Q: What does DFT-r2SCAN give for tellurite (TeO$_2$)?
A: The ΔH$_f$ is -1.06 eV atom⁻¹.
In the lab, TeO2 (Pbca) shows a formation enthalpy of -323 kJ/mol (orthorhombic).

Q: What does DFT-HSE06 give for Hg2Mo3Br8 (space group P-1)?
A: The theoretical smallest direct gap is 2.78 eV.

Task: estimate the DFT-r2SCAN result for a neutral O vacancy in MgHfGe3O9 (space group P-1).
Answer: total magnetic moment difference (cell with one vacancy minus perfect cell) 0.00 Bohr magnetons

Q: What does r2SCAN0 give for Mg8WO4(SO4)7 (space group Cmm2)?
A: The ΔH$_f$ is -2.21 eV atom⁻¹.

Q: What does HSE06 with spin-orbit coupling give for Li$_8$SrPb$_3$Ge$_4$S$_{16}$ (space group I-4m2, #119)?
A: The theoretical bandgap energy is 2.41 eV.

Q: What does r2SCANh give for cubic CdO$_2$?
A: The total magnetic moment per atom is 0.00 μB/atom.

Task: estimate the r2SCAN+rVV10 result for Na$_2$Li$_4$VSbS$_8$ (space group P-42m, #111).
Answer: ρ$_{calc}$ 2.42 g/cm3 and E$_{coh}$ per atom 3.67 eV atom⁻¹

Q: What does RPBE give for a (112)-oriented surface of Ni$_6$GaSi (space group P4/mmm, #123)?
A: The E$_{ad}$ of C using RPBE is 2.28 eV, the E$_{ad}$ of O using RPBE is 0.16 eV and the RPBE adsorption energy difference E$_{ads}$(C) − E$_{ads}$(O) is 2.13 eV.

Task: estimate the DFT-r2SCAN result for LiMnTa$_2$O$_6$ (space group R3, #146).
Answer: average volume per atom 11.1 Å3/atom

Task: estimate the DFT-r2SCAN result for the (310) surface of epsilon-Ti2N (space group P42/mnm).
Answer: specific surface energy 2.61 J/m²

Q: What does r2SCAN+rVV10 give for HgTlIn$_2$P$_4$ (space group I-42m, #121)?
A: The total magnetic moment per atom is 0.00 μB/atom.

Task: estimate the DFT-r2SCAN result for Mo$_2$N (space group P6$_3$/mmc, #194).
Answer: average volume per atom 12.0 Å3/atom
As measured, Mo2N (I41/amd) has a volume of 11.76 Å³/atom (diffraction).